ordered PbS0.6Se0.4(11-20) [R-3m] (6.3 Å thick film) was studied in PBE, where its work function equals 4.19 eV.
Within r²SCAN, ordered Ta0.5Nb0.5N(11-20) [P-6m2] (7.3 Å thick film) (remark: doubtful: it includes the strain energy of another functional's geometry) is found to have a surface energy of 3.31 J/m².
In experiments on NiMoP (P-62m), a = 5.858, c = 3.668 Å (Fe2P type, 298 K, powder X-ray diffraction). Within PBEsol, NiMoP [P-62m] is found to have a lattice constant a of 5.793 Å and a lattice constant c of 3.708 Å.
Indium substituting for silicon (In_Si) (next to 4 Ge) in ordered Si0.5Ge0.5 [P-6m2] (doped with 25% indium) was studied in r²SCAN (remark: doubtful), where its net spin moment of the cell equals 0.306 μB and its largest spin moment on one atom equals 0.121 μB.
Within PBEsol, Al2SrSi2(11-20) [P-3m1] (12.5 Å thick film) (remark: doubtful: the gap is so narrow that the bands may be crossed or inverted) is found to have a calculated band gap of 0.02 eV.
The (10-10) surface of CoAl [R-3m] (6.2 Å film) was studied in revPBE (remark: doubtful: it includes the strain energy of another functional's geometry), where its surface energy equals 1.57 J/m².
Cu2BaAs2 [I4/mmm] was studied in PBEsol, where its density of states within about 0.4 eV of the Fermi level equals 0.431 states/eV per atom.
Within rSCAN, arsenic substituting for silicon (As_Si) (site 1 of 2) in Ge2Si [P3m1] (biaxially strained by +4.5% in the (0001) plane ({111} in cubic notation), substituted fraction 1/8) is found to have a calculated gap between filled and empty levels of 0.000 eV.
Within PBEsol, hcp Co(10-10) (12.8 Å thick film) is found to have a mean distance to the nearest neighbour of 2.418 Å, a distance between the film's outermost nuclei of 11.19 Å and a shortest distance between two atoms of 2.393 Å.
ordered CuIn0.5Ga0.5O2(10-10) [P-3m1] (13.6 Å thick film) was studied in PBE (remark: doubtful: it includes the strain energy of another functional's geometry), where its surface energy equals 0.58 J/m².
When Co2P (Pnma) is measured, the volume is 10.92 Å³/atom (diffraction). Within PET-OMat-S (machine-learned potential), orthorhombic Co2P is found to have a volume of 10.7 Å³ per atom.
Within MACE-MPA-0 (machine-learned potential), BiNaS2 [Fdd2] is found to have a volume of 24.5 Å³ per atom.
Zn2MgS3(11-20) [P3m1] (7.7 Å thick film) was studied in PW91, where its electron affinity equals 3.44 eV.
Within HSE06@PBE, MoHfN2O2 [C2/m] is found to have a calculated band gap of 1.94 eV.
HgCd2STe2(010) [Imm2] (6.7 Å thick film) was studied in HSE06@PBE, where its ionization potential equals 5.64 eV.
ordered Ba0.5Sr0.5Hf0.5Ti0.5O3 [Pmmm] was studied in PBE (remark: doubtful: the cell and its end members may not have kept one structure), where its energy of mixing from BaSrTi2O6 and BaSrHf2O6 in the Amm2 structure equals 13.62 meV/atom.
Within HSE06, bismuth substituting for tellurium (Bi_Te) (site 3 of 4) in ordered W0.5Mo0.5Te2 [P-3m1] (site fraction 1/24) (remark: doubtful) is found to have a net spin moment of the cell of 1 μB.
Within PBEsol, germanium substituting for boron (Ge_B) in a sheet of BN (site fraction 1/16) is found to have a net spin moment of the cell of 1 μB and a largest spin moment on one atom of 0.304 μB.
Within SevenNet-l3i5 (machine-learned potential), the (010) surface of Au2O3 [Fdd2] (9.6 Å film) is found to have a surface energy of 0.86 J/m².
Within LDA, a neutral hafnium vacancy (V_Hf) in Hf2Ge [I4/mcm] (24-atom supercell) is found to have a density of states within about 0.4 eV of the Fermi level of 0.680 states/eV per atom.
A neutral magnesium vacancy (V_Mg) (next to 3 S and 1 Se) in HgMg2S2Se [P3m1] (24-atom supercell) was studied in PBEsol, where its mean outward shift of the defect site's first shell of neighbours equals -0.081 Å and its largest shift of a host atom equals 0.375 Å.
A 2D sheet of LiOH [P4/nmm] (2-layer slab) was studied in PBE+D3(BJ), where its electron affinity equals 1.09 eV.
The (010) surface of Hf4CN [Cmmm] (7.6 Å film) was studied in r2SCAN+rVV10, where its work function equals 3.58 eV.
ordered Hf0.8Zr0.2N [Immm] was studied in PET-OMat-S (machine-learned potential), where its bulk modulus equals 251 GPa.
Within PBEsol, Ni4GeSi [Pmn21] is found to have a volume of 11.1 Å³ per atom.
A 2D sheet of ZrF2 was studied in HSE06@PBE, where its calculated band gap equals 2.34 eV.
Within PET-OMat-S (machine-learned potential), ordered Mg0.5Zn0.5Sc2Se4 [F-43m] is found to have a volume of 24.8 Å³ per atom.
Within PBE, MoNb(110) [Pm-3m] (9.1 Å thick film) is found to have a work function of 4.40 eV.
Within HSEsol, a neutral Ga-on-Se antisite in a sheet of GaSe (36-atom cell) (remark: doubtful) is found to have an electron affinity of 4.91 eV.
Within optB86b-vdW, a neutral lead vacancy (V_Pb) in PbAu2 [Fd-3m] (24-atom supercell, Pb-rich conditions) (remark: doubtful) is found to have a formation energy of 1.08 eV.
Within LDA, ReMo3S5Se3 [Pm] is found to have a volume of 17.8 Å³ per atom.
TaPO5(100) [P4/nmm] (16.2 Å thick film) was studied in vdW-DF-cx, where its calculated smallest direct gap equals 2.839 eV.